Simulation summary

crystal & symmetry & case & experiment & method & remark & result \\
\hline
Ge2Te3 & P-31m & - & - & sX-LDA & - & DOS near EF (about ±0.4 eV) 0.348 states/eV per atom \\
Ti3Li & P4/mmm, tetragonal & - & - & DFT-PBEsol & - & calculated band gap Eg 0.0 eV \\
NbSi2 & P21/m, monoclinic & - & NbSi2 (P6222): band gap 0 eV (a metal, no gap) & PBEsol+DMFT & - & calculated band gap Eg 0.0 eV \\
LaIr2P2 & I4/mmm & at 6 GPa & - & vdW-DF2 & - & DOS near EF (about ±0.2 eV) 0.575 states/eV per atom \\
Cs2Mg2PAs & P4mm & - & - & DFT (LDA) & - & electron band mass 0.15 m_0 \\
Ga2AlNP2 & P3m1, trigonal & ε_biax = +3% in the (0001) plane & - & PET-OMAD-S+D3(BJ) (machine-learned potential) & - & strain energy 17.36 meV/atom; average in-plane stress (tensile positive) 5.392 GPa \\
Ru2O2IBr3 & P1, triclinic & - & - & r²SCAN+rVV10 & - & mass density 5.793 g cm⁻³; average nearest-neighbor distance ⟨dNN⟩ 2.207 Å; lattice parameter along the a axis 3.677 Å; cell length b 6.722 Å; length of lattice vector c 7.565 Å; ⟨dNN⟩ (Ru site, 2-fold coordination) 1.839 Å \\
CaLaRh2 & Fm-3m, cubic & - & - & DFT-HSE06 & - & stiffness matrix element C44 17.30 GPa; polycrystalline Poisson's ratio ν (Hill average) 0.397; speed of sound (longitudinal, polycrystalline) 3.787 km s⁻¹; vt (polycrystal) 1.567 km s⁻¹; Debye temperature from elastic wave velocities 190.6 K \\
Au2HgSiSSe3 & Cm, monoclinic & - & - & DFT-HSE06 & - & calculated band gap Eg 1.5 eV \\
SrGeSO6 & P312, trigonal & - & - & PBEsol+D3(BJ) & - & cell volume per atom 12 A^3/atom \\
Co4Zn & I4/m, tetragonal & at 12 GPa & - & PBEsol+DMFT & - & largest lasting magnetic moment of any d shell in the paramagnetic regime 0.659 μ_B; instantaneous d-shell moment (maximum over sites) 1.542 μ_B; quasiparticle mass enhancement 2.107 \\
PtS & P42/mmc, tetragonal & -1.5% [100] uniaxial strain & unstrained PtS (P42/mmc): volume 18.36 Å³/atom (diffraction) & rev-vdW-DF2 & - & cell volume per atom 19 A^3/atom \\
CoPtNi2 & P4/mmm, tetragonal & - & - & DFT-HSE06 & doubtful: it relaxed to a cell whose proportions differ from the given one's by over 8% & stiffness matrix element C13 102.2 GPa; stiffness matrix element C33 227.1 GPa; stiffness matrix element C44 94.76 GPa; maximum spin magnetic moment on a single atom 2.538 μ_B; polycrystalline Poisson's ratio ν (Hill average) 0.301; speed of sound (longitudinal, polycrystalline) 4.711 km s⁻¹ \\
1T-VS2 & P-3m1, trigonal & - & - & DFT (LDA) & - & DOS near EF (about ±0.2 eV) 0.652 states/eV per atom; average Fermi velocity 3.583 10⁵ m/s; maximum spin magnetic moment on a single atom 0.000 μ_B \\
HfTaZn & Fmmm, orthorhombic & - & - & MACE-MPA-0 (machine-learned potential) & without LO-TO splitting & highest optical phonon frequency at Γ 196 cm⁻¹ \\
TiTaZn4 & P4/mmm & on the lattice of TiVZn4 & - & DFT-PBEsol & - & e-ph resistivity at room temperature (I ∥ ab) 8.023 micro-ohm cm; phonon contribution to the c-axis resistivity at room temperature 22.50 micro-ohm cm; total EPC strength λ 0.282; electron mean free path λ (300 K) 12.16 nm \\
Ba2In & I4/mcm, tetragonal & - & - & DFT-PBEsol & - & mass density 4.728 g cm⁻³; average nearest-neighbor distance ⟨dNN⟩ 3.611 Å; lattice parameter along the a axis 8.374 Å; length of lattice vector c 7.803 Å; ⟨dNN⟩ (In site, 10-fold coordination) 3.669 Å \\
SrMgYWO6 & Cm, monoclinic & - & - & DFT-HSE06 & - & lowest q = 0 optical phonon frequency ν_opt (minus sign if imaginary) 116.3 cm⁻¹ \\
Pd2AgZn & P4/mmm, tetragonal & - & - & PET-OMat-S (machine-learned potential) & - & arithmetic mean of the Voigt and Reuss shear moduli 38.69 GPa; VRH Young's modulus 105.2 GPa; stiffness matrix element C11 164.9 GPa; stiffness matrix element C12 94.66 GPa; stiffness matrix element C13 118.8 GPa; stiffness matrix element C33 136.0 GPa \\
VMoN2 & P312, trigonal & - & - & DFT-PBEsol & - & B0 366 GPa \\
Heusler Ni2MgSb & - & - & - & DFT-HSE06 & without LO-TO splitting & highest optical phonon frequency at Γ 280 cm⁻¹ \\
LaCoP & I41md, tetragonal & - & - & DFT-r2SCAN & - & lattice parameter along the a axis 4.075 Å; length of lattice vector c 13.59 Å; mass density 6.734 g cm⁻³; average nearest-neighbor distance ⟨dNN⟩ 2.524 Å; shortest Co–X distance (X in the first shell) 2.301 Å; longest Co bond length in the first coordination shell 2.314 Å \\
wolframite-type MgWO4 & P2/c & -2% biaxial strain in the (001) plane & - & DFT-HSE06 & - & lowest q = 0 optical phonon frequency ν_opt (minus sign if imaginary) 100.8 cm⁻¹ \\
Mg4Rh2SnGe & P-6m2 & - & - & PET-MAD-S 1.6 (machine-learned potential) & - & ΔHf -0.5 eV atom⁻¹ \\